Simulation summary

formula & symmetry & functional & result & experiment \\
\hline
(11-20)-oriented NaGeN surface & P6_3mc & r2SCAN meta-GGA & ionization potential 3.15 eV & - \\
Ca6N3I2F & P-3m1 & G0W0 with the Bethe-Salpeter equation (from r2SCAN) & calculated optical gap E_opt from G_0W_0 plus the Bethe-Salpeter equation 3.25 eV; lowest direct exciton energy (G0W0+BSE) 3.27 eV; lowest singlet exciton binding energy based on G0W0 quasiparticle energies 0.236 eV & - \\
Ni3InN & Pm-3m & r2SCAN meta-GGA & total magnetic moment per atom 0.00 Bohr magnetons per atom & - \\
(3-1-21)-oriented Sc4Ir3 surface & R-3 & r2SCAN meta-GGA & work function Φ 3.06 eV & - \\
Mg2RhCu3 & R-3m & r2SCAN meta-GGA & modulus of rigidity 48 GPa; E 127 GPa & - \\
C36 ZrFe2 & P6_3/mmc & r2SCAN meta-GGA & modulus of rigidity 82 GPa; E 204 GPa & ZrFe2 (Fd-3m): shear modulus = 73.9 GPa (polycrystal, sound velocities), Young's modulus = 186 GPa (polycrystal, sound velocities) \\
MnFeSi2 & P2_1 & r2SCAN meta-GGA & ΔHf -0.29 eV atom⁻¹ & - \\
Al5As3Se3 & Pmm2 & HSE06 hybrid DFT & calculated band gap Eg 2.03 eV & - \\